Computed values

formula, symmetry, case, theory, remark, result, experiment
orthorhombic PtSi, Pnma, "neutral Si interstitial, 32-atom cell, Si-rich", PET-OMAD-S (machine-learned potential), -, formation energy 4.24 eV, -
Ge2As2Te5, P-3m1, "neutral vacant arsenic site, 36-atom cell, from the pure elements", MACE-MPA-0 (machine-learned potential), doubtful: it includes the strain energy of another functional's geometry, formation energy 0.22 eV, -
InAuNiSn, P3m1, -, MACE-MPA-0 (machine-learned potential), -, elastic constant C44 37.34 GPa; Poisson's ratio (Hill average) 0.337; longitudinal speed of sound in a polycrystal 3.520 km/s; transverse speed of sound in a polycrystal 1.744 km/s; elastic Debye temperature 213.4 K, -
In4N3Sb, Pmm2, -, PET-MAD-S 1.6 (machine-learned potential), -, formation energy 0.06 eV per atom, -
α-CuAlCl4, -, "neutral vacant copper site, 24-atom cell", PBE0, -, calculated widest gap near the Fermi level 4.681 eV; calculated gap between filled and empty levels 0.000 eV; net spin moment of the cell 1 μB; largest spin moment on one atom 0.347 μB, "undoped CuAlCl4 (P-42c): optical gap = 4.3 eV (powder, diffuse reflectance edge)"
ZrO2, P42/nmc, "(100) surface, 3.6 Å film", DFT (PBE), -, mean distance to the nearest neighbour 1.994 Å; distance between the film's outermost nuclei 1.892 Å; shortest distance between two atoms 1.994 Å, -
Ru, -, "substitutional gold, 2.78% Au", DFT (PBEsol), -, lattice constant a 2.695 Å; lattice constant c 4.263 Å; mean distance from the doped site to its 12 nearest neighbours 2.715 Å; change in volume per atom 0.630 %, -
TaCo2Ag, Fm-3m, "(110) facet, 4.3 Å film", EAM (force field), -, surface energy 1.42 J/m², -